First-principles data

According to SevenNet-0 (machine-learned potential), tetragonal Zr2TiCu in P4/mmm (+1% isotropic strain within the (100) plane) has a lowest optical phonon at the zone centre (negative if imaginary) of 94.26 cm⁻¹.

At the r2SCAN level, monoclinic ScYO3 in P2_1/m shows an energy of formation of -3.63 eV per atom.

According to r2SCAN, trigonal Mg3Hg2ZnS6 in P3m1 has an energy of formation of -1.06 eV per atom.

At the AM05 level, monoclinic Cs3At2IBr3Cl3 in Cm (remark: doubtful: it includes the strain energy of another functional's geometry) shows an energy of formation of -1.13 eV per atom.

According to HSE06, orthorhombic Mg2CdO3 in Immm has a calculated band gap of 3.27 eV.

According to PBEsol, TaW5 in Cmmm (at 1.5 GPa) has a lowest optical phonon at the zone centre (negative if imaginary) of 150.1 cm⁻¹.

At the DD-r²SCANH level, GaAlAsSb in Pmc21 shows a calculated band gap of 0.92 eV.

At the vdW-DF3-opt1 level, ZrTiTe4 in P2/m shows a volume of 27.7 Å³ per atom.

At the SevenNet-0 (machine-learned potential) level, tetragonal Nb4CuSn in I422 shows a lowest optical phonon at the zone centre (negative if imaginary) of 71.45 cm⁻¹.

According to GFN1-xTB (tight binding), gallium nitride (GaN) (remark: without LO-TO splitting) has a top optical phonon of 461 cm⁻¹. In the lab, it shows a highest zone-centre phonon of 692 cm⁻¹ (300 K, inelastic x-ray scattering).

At the LDA level, alpha-tin monoxide in P4/nmm (remark: without LO-TO splitting) shows a top optical phonon of 485 cm⁻¹.

At the OFR2 level, rhombohedral WNi3 in R-3m shows a net moment of 0.46 μB per atom.